{"compound": "monoclinic ordered GaP0.25As0.75", "space_group": "Pm", "method": "GW (G₀W₀@PBEsol)", "theoretical maximum gap around the Fermi energy [eV]": 1.570, "theoretical HOMO-LUMO gap [eV]": 1.570, "lab value": "GaP0.25As0.75 (alloy, F-43m): band gap = 1.72 eV (film, photoluminescence)"}
{"compound": "Au5Cu4", "system": "(001)-oriented slab, thickness ~7 Å, Ag replacing the outermost Au atoms", "method": "GGA-PBEsol", "remark": "doubtful: the result may have an error that comes from the set-up or the analysis", "nearest-neighbor distance between a substituted site and the rest of the film [Å]": 2.672}
{"compound": "Co2PtCu5", "space_group": "Cmmm", "system": "neutral Cu vacancy (next to 4 Co, 6 Cu and 2 Pt), 32-atom cell, from the pure elements", "method": "r²SCAN", "E_form [eV]": 0.97}
{"compound": "(110)-oriented orthorhombic Ag2SnTiS4 surface", "space_group": "Pmn2_1", "system": "10.5 Å thick film", "method": "r²SCAN+D3(BJ)", "EA [eV]": 4.12}
{"compound": "Ru4Zn2GaGe", "space_group": "P4/mmm", "system": "neutral Ge-on-Ru antisite, 32-atom cell, from the pure elements", "method": "GGA-PBEsol", "E_form [eV]": 0.54}
{"compound": "trigonal ZrMoSeTe3", "space_group": "P3m1", "method": "r²SCAN+rVV10", "lattice parameter a [Å]": 3.678, "unit-cell edge length c [Å]": 13.84}
{"compound": "tetragonal Mg2PtSn", "space_group": "P4/mmm", "method": "r²SCAN", "lattice parameter a [Å]": 3.150, "unit-cell edge length c [Å]": 7.752}
{"compound": "orthorhombic BaCoO3", "space_group": "Cmcm", "method": "CHGNet 0.3.0 (machine-learned potential)", "atomic volume [Å³ per atom]": 15.6, "lab value": "BaCoO3 (P-6m2): volume = 13.11 Å³/atom (diffraction)"}
{"compound": "γ-Nb4N3", "system": "substitutional lead impurity at the niobium site (5-fold site), 1/20 substitution", "method": "r²SCAN", "ΔE_sub [eV]": 5.57}
{"compound": "tavorite-type LiFeSO4F", "system": "neutral sulfur-site vacancy, 32 atoms/cell", "method": "r²SCAN", "remark": "doubtful: a reported test of magnetic order or of stability may not show what is said of it", "total spin magnetic moment of the cell [μ_B]": 0.000, "largest single-site spin moment (m_max) [μ_B]": 3.946}
{"compound": "tetragonal MgCu2SnSe4", "space_group": "I-4", "system": "substitutional sulfur impurity at the selenium site, 1/16 substitution", "method": "CAM-B3LYP+SOC", "theoretical maximum gap around the Fermi energy [eV]": 3.680, "theoretical HOMO-LUMO gap [eV]": 3.680}
{"compound": "Hf6In2S", "space_group": "Fm-3m", "system": "(111) surface, 21.0 Å film", "method": "PET-OMAD-S+D3(BJ) (machine-learned potential)", "γ_surf [J m⁻²]": 2.33}
{"compound": "(100)-oriented tetragonal ZrCoGe surface", "space_group": "P4/nmm", "system": "5.7 Å thick film", "method": "r²SCAN", "γ_surf [J m⁻²]": 2.18}
{"compound": "rhombohedral HfTi2C2", "space_group": "R-3m", "method": "r²SCAN", "formation energy from the elements [eV atom⁻¹]": -0.89}
{"compound": "monoclinic Sc3Zn9Al2", "space_group": "C2/m", "system": "substitutional niobium impurity at the scandium site (12-fold site), 1/6 substitution", "method": "HSE", "ΔE_sub [eV]": 1.68}
{"compound": "monoclinic Ge3Si2C", "space_group": "Cm", "method": "MS2", "DOS within ~0.4 eV of EF [states/eV per atom]": 0.065}